Simulation summary

crystal & symmetry & system & functional & remark & calculated smallest direct gap [eV] & observed \\
\hline
trigonal MgCd5Se3Te3 & P3m1 & under uniaxial strain of -1% in the [0001] direction & DFT (PBEsol) & - & 0.347 & - \\
rock-salt thallium(I) bromide & - & under uniaxial strain of -1.2% in the [001] direction & MS2 & - & 2.026 & unstrained TlBr (Pm-3m): smallest direct gap 3.05 eV (optical) \\
monoclinic HfSSe & P21/m & uniaxial strain ∥ [001]: +1.6%, transverse dimensions constant & DFT (PBE) & - & 0.770 & - \\
tetragonal aluminium vanadate & P-421m & at 16 GPa & DFT (PBEsol) & - & 1.054 & - \\
Zn3SSe2 & I-4m2 & - & PBE0@PBE & - & 3.385 & - \\
WMoSe4 & Pmmn & +1% uniaxial strain along [010] & HSE06+D3(BJ)-ATM & - & 1.612 & unstrained WMoSe4 (alloy, P63/mmc): smallest direct gap 1.56 eV (optical absorption at room temperature) \\
trigonal YGaN2 & P-3m1 & - & HSE06 hybrid DFT & - & 1.672 & - \\
tetragonal Mg3Zn2Se5 & I4/mmm & at 20 GPa & vdW-DF-cx & - & 1.039 & - \\
rhombohedral BiAlO3 & R3c & using the BiRuO3 cell parameters & HSE06 hybrid DFT & - & 3.863 & - \\
tetragonal potassium tetrafluoropalladate(II) & P4/mmm & - & DFT (PBEsol) & - & 1.428 & - \\
orthorhombic In3GaP4 & Amm2 & - & B3LYP & - & 1.807 & In0.75Ga0.25P (P63mc): band gap 1.6 eV (nanostructure, 10 K, photoluminescence assigned to band-to-band emission) \\
SnBiGaSe4 & - & isolated sheet & DFT-LDA & - & 0.683 & - \\
orthorhombic HfGeTa2O8 & Pmm2 & - & r2SCAN+rVV10 & - & 1.519 & - \\
cadmium(II) iodide & - & isolated sheet & WC & - & 2.585 & - \\
Al2SeS & P3m1 & on the lattice of Ga2SeS & PBE+D3(BJ) & - & 2.003 & - \\
alpha-quartz SiO2 & P3121 & - & r2SCAN+rVV10 & - & 6.417 & SiO2 (P42/mnm): optical gap 8.75 eV (single crystal, 290 K, optical absorption threshold) \\
orthorhombic In2GaP2As & Imm2 & - & HSE06@PBE & - & 0.807 & - \\
LiH2OCl & Cmcm & on the lattice of LiH2OBr & DFT (PBEsol) & - & 5.085 & - \\
Mg3Sb2 & P-3m1 & - & HSEsol & - & 1.723 & - \\
GaAlO3 & R-3 & at 3 GPa & HSE06@PBE & - & 6.109 & GaAlO3 (alloy, R-3c): band gap 6.45 eV (film, XPS energy-loss onset) \\
rhombohedral GaAlAsSb & R3m & - & HSE06@PBE & - & 0.807 & - \\
GeSSe & - & isolated sheet, in-plane uniaxial ε = +2.4%, ⊥ shortest lattice translation & HSE06 hybrid DFT & doubtful: the result may owe much to the strain of another method's geometry & 1.346 & - \\
antifluorite potassium telluride & - & under +6.75% shear between [001] and [110] & DFT-LDA & - & 2.184 & - \\
rhombohedral Ge2ZrSnO6 & R3m & biaxially strained by +2% in the (10-10) plane & GW (G₀W₀@PBE) & - & 4.450 & - \\